First-principles data

Q: What does r2SCAN+rVV10 give for Ba2NdAlO5 (space group P2_1, No. 4) (remark: 4f moments left out)?
A: The magnetization M is 0.00 Bohr magnetons per atom.

Task: estimate the r2SCAN meta-GGA result for CaZn2Si2 (space group I4/mmm, No. 139).
Answer: atomic volume 17.9 A^3/atom

Task: estimate the DFT (PBEsol) result for LaGe5 (space group Immm, No. 71).
Answer: magnetization M 0.00 Bohr magnetons per atom

Q: What does HSE06 hybrid DFT give for MgAlPS (space group P3m1, No. 156)?
A: The calculated bandgap is 3.44 eV.

Q: What does HSE06 hybrid DFT give for Gd2W3O12 (space group Ia-3d)?
A: The calculated bandgap is 6.12 eV.

Q: What does r2SCAN+rVV10 give for Ge2Te3 (space group R-3m)?
A: The magnetization M is 0.00 Bohr magnetons per atom.

Task: estimate the Boltzmann equation in r2SCAN+U result for Mg4MnO5 (space group I4/m, No. 87) (temperature: 300).
Answer: mean phonon Γ/ω at 300 K (r2SCAN+U BTE) 1.17 % and off-diagonal share of the phonon thermal conductivity at 300 K in an r2SCAN+U BTE calculation 3.19 %

Task: estimate the r2SCAN meta-GGA result for MgSi3P2 (space group I-4m2).
Answer: bulk modulus 84 GPa

Q: What does HSE06 hybrid DFT give for HgAl2O4 (space group Fd-3m, No. 227)?
A: The calculated bandgap is 2.92 eV.

Q: What does DD-r2SCANH with spin-orbit coupling give for LiGaTiGeO6 (space group Cm)?
A: The difference between the lowest direct and fundamental band gaps (E_dir − E_g) in DD-r2SCANH is 0.00 eV.

Task: estimate the r2SCAN meta-GGA result for LiZr3N4 (space group Pm-3m, No. 221).
Answer: formation energy per atom -1.74 eV per atom

Task: estimate the r2SCAN meta-GGA result for the (210) face of PaCoPb (space group F-43m, No. 216) (NM calculation) (remark: perhaps lowered by a distortion).
Answer: specific surface energy 1.28 J/m2

Task: estimate the HSE06+D3 result for AgAlP2S6 (space group Pbca, No. 61).
Answer: calculated bandgap 3.43 eV

Q: What does r2SCAN meta-GGA give for ScBi (space group P6_3/mmc, No. 194)?
A: The magnetization M is 0.00 Bohr magnetons per atom.

Task: estimate the HSE06 hybrid DFT result for SrPb2Ge2O7 (space group R-3c, No. 167).
Answer: calculated E_g^dir 4.49 eV

Q: What does HSE06 hybrid DFT give for CsSbTeSe3 (space group P-1, No. 2)?
A: The calculated bandgap is 1.50 eV.

Task: estimate the r2SCAN meta-GGA result for Be2AlVO6 (space group P-1, No. 2).
Answer: magnetization M 0.00 Bohr magnetons per atom

When W0.5Mo0.5SeS (alloy, P63/mmc) is measured, the optical gap is 1.74 eV (nanostructure, UV-Vis absorbance).
Q: What does HSE06+D3 give for ordered W0.5Mo0.5SeS (space group P-6m2, No. 187)?
A: The calculated E_g^dir is 1.06 eV, the crystallographic density D_x is 7.74 g/cm3 and the energy above the lowest-energy combination of other phases is 57 meV/atom.

Task: estimate the r2SCAN+rVV10 result for Ca2BeH2F4 (space group I-42m, No. 121).
Answer: magnetization M 0.00 Bohr magnetons per atom

Q: What does r2SCAN meta-GGA give for Co3AlO6 (space group R3, No. 146)?
A: The high-frequency dielectric constant ε_∞ (r2SCAN) is 8.86.

Task: estimate the r2SCAN+rVV10 result for ordered In0.5Ga0.5S (space group Pmn2_1, No. 31).
Answer: magnetization M 0.00 Bohr magnetons per atom

Task: estimate the r2SCAN meta-GGA result for Y11AlF36 (space group P1, No. 1).
Answer: crystallographic density D_x 4.79 g/cm3, energy above the lowest-energy combination of other phases 46 meV/atom and E_coh per atom 6.07 eV per atom

Task: estimate the r2SCAN meta-GGA result for Sc2Mg12N3 (space group P3m1, No. 156).
Answer: formation energy per atom -0.55 eV per atom

Task: estimate the r2SCAN+U, quasi-harmonic to first order result for 6H-Ba3Cr2MoO9.
Answer: r2SCAN+U mean linear CTE at 300 K 9.8 ×10⁻⁶ K⁻¹, r2SCAN+U mean CLTE, 300 K to 1000 K 11.0 ×10⁻⁶ K⁻¹, average Grüneisen parameter at 300 K (r2SCAN+U) 1.60 and αK_T at 300 K from r²SCAN+U 3.98 MPa/K

Q: What does r2SCAN+U+rVV10 give for BaNiO2 (space group Cmcm)?
A: The crystallographic density D_x is 6.13 g/cm3 and the energy above the lowest-energy combination of other phases is 32 meV/atom.

Experimentally, AgGaO2 (Pna21) has a volume of 13.59 Å³/atom (293 K, diffraction).
Task: estimate the HSE06 hybrid DFT result for alpha-AgGaO2 (space group R-3m, No. 166).
Answer: atomic volume 12.0 A^3/atom

Q: What does r2SCAN meta-GGA give for CsMoBr4 (space group R3m, No. 160)?
A: The formation energy per atom is -1.25 eV per atom.

Q: What does r2SCAN meta-GGA give for Be3Sn2P4Se (space group P1, No. 1)?
A: The crystallographic density D_x is 3.99 g/cm3, the energy above the lowest-energy combination of other phases is 43 meV/atom and the E_coh per atom is 3.78 eV per atom.

Q: What does r2SCAN meta-GGA give for ZrNb3O6 (space group R-3) (temperature: 300, grain: 50)?
A: The r2SCAN BTE lattice thermal conductivity along c at 300 K is 13.82 W/mK and the r2SCAN lattice thermal conductivity for 50 nm grains normalized to the bulk value at 300 K is 34 %.

Q: What does r2SCAN meta-GGA give for Bi2Nb9O7 (space group I4mm, No. 107) (remark: the magnetic order is undecided)?
A: The maximum magnetic moment on an individual atom is 0.19 Bohr magnetons, the magnetisation μ_0M is 0.02 T, the magnitude of the spin polarisation P at the Fermi energy is 3 % and the lowest energy among non-FM spin configurations, referenced to FM is 1.3 meV per magnetic atom.

When MoSi2 (I4/mmm) is measured, the thermal conductivity is 55.4 W/(m K) (ceramic, 298 K, typical value). When MoSi2 (tetragonal, I4/mmm) is measured, the thermal conductivity is 0.485 W/(cm K) (300 K).
Q: What does r2SCAN meta-GGA give for MoSi2 (space group Pnma) (remark: without scattering by electrons; metallic, and in good metals electrons carry most of the heat; the lattice part leaves out scattering by electrons, so may be too high)?
A: The phononic thermal conductivity κ_ph parallel to the crystallographic a axis at 300 K from the BTE at the r2SCAN level is 27.61 W/mK, the lattice thermal cond. κ_latt ∥ b (T = 300 K, r2SCAN, Boltzmann eq.) is 35.59 W/mK, the r2SCAN BTE lattice thermal conductivity along c at 300 K is 34.37 W/mK, the Tr(κ_L)/3 of the isotopically pure material at 300 K (BTE, r2SCAN functional) is 38.83 W/mK and the max. principal κ_L (300 K, BTE, r2SCAN) is 35.59 W/mK.

Q: What does r2SCAN with the gap of HSE06, with independent particles give for MgHfS3 (space group R-3, No. 148)?
A: The thin-film extinction coefficient (k) at λ = 193 nm is 1.21 and the film n at 193 nm is 2.74.